First-principles data

Task: estimate the PBE result for Al4TeSe2S (Cm).
Answer: formation energy -0.41 eV/atom

Task: estimate the r2SCAN result for NiAg$_{2}$O$_{2}$F (P$\bar{3}$m1, trigonal).
Answer: largest spin moment on one atom 1.200 μB

Task: estimate the SCAN result for MgHfO3 (R3c) (remark: doubtful: it includes the strain energy of another functional's geometry).
Answer: formation energy -3.55 eV/atom

Q: What does PBE give for GeSi$_{3}$ (P2/m, monoclinic) (biaxially strained by +2.4% in the (001) plane)?
A: The energy relative to the unstrained cell is 14.00 meV/atom and the mean in-plane stress, positive in tension is 4.248 GPa.

Task: estimate the PBE result for Ga$_{3}$In$_{2}$Zr$_{3}$ (P$\bar{6}$m2, hexagonal).
Answer: density of states within about 0.2 eV of the Fermi level 0.631 states/eV per atom

Q: What does PBEsol give for Sn3S5Se (P3m1)?
A: The hole mass (harmonic mean over directions) is 0.544 m_e.

Q: What does LDA give for Al$_{4}$Ni (C2/m, monoclinic) (at a pressure of 10 GPa)?
A: The volume is 13.1 Å³/atom.

Task: estimate the PBEsol result for chromium(III) selenide (R$\bar{3}$, rhombohedral) (+2.25% uniaxial strain parallel to [0001]) (remark: doubtful: the gap is so narrow that the bands may be crossed or inverted).
Answer: calculated smallest direct gap 0.027 eV

Q: What does PBE give for a two-dimensional structure of SnHfSeS$_{3}$ (ε = +2% along the shortest lattice translation, zero transverse strain)?
A: The electron affinity is 6.44 eV.

Task: estimate the rSCAN result for TaYN$_{2}$F$_{2}$ (P$\bar{4}$m2, tetragonal) (remark: doubtful).
Answer: hole mass (harmonic mean over directions) 4.342 m_e

Task: estimate the PBEsol result for Pb$_{2}$CuZr (P4/nmm, tetragonal).
Answer: density of states within about 0.2 eV of the Fermi level 0.524 states/eV per atom

Q: What does PBE give for VSeO$_{5}$ (Pnma, orthorhombic)?
A: The density is 3.437 g/cm³, the mean distance to the nearest neighbour is 1.686 Å, the lattice constant a is 11.39 Å, the lattice constant b is 5.362 Å, the lattice constant c is 6.641 Å and the mean distance from the V site to its 6 nearest neighbours is 1.941 Å.

Task: estimate the PBE result for NiPd$_{3}$Co$_{2}$Fe$_{2}$ (P2/m, monoclinic) (biaxially strained by +0.8% in the (001) plane).
Answer: volume 13.2 Å³/atom

Q: What does EDIP (force field) give for 3C-silicon carbide (F$\bar{4}$3m, cubic) (under uniaxial strain of +2.4% in the [001] direction, other dimensions fixed) (remark: without LO-TO splitting)?
A: The highest zone-center phonon is 1095 cm-1.
Experimentally, unstrained SiC (3C (zinc blende), F-43m) has a highest zone-centre phonon of 797.5 cm⁻¹ (292 K, FTIR reflectance).

Q: What does PBE0@PBE give for GeSiO$_{4}$ (Cmmm, orthorhombic) (-0.75% uniaxial strain parallel to [100])?
A: The calculated smallest direct gap is 5.848 eV.

Task: estimate the r2SCAN result for Sr2HfGeO6 (Fm-3m).
Answer: electron effective mass 0.89 m_e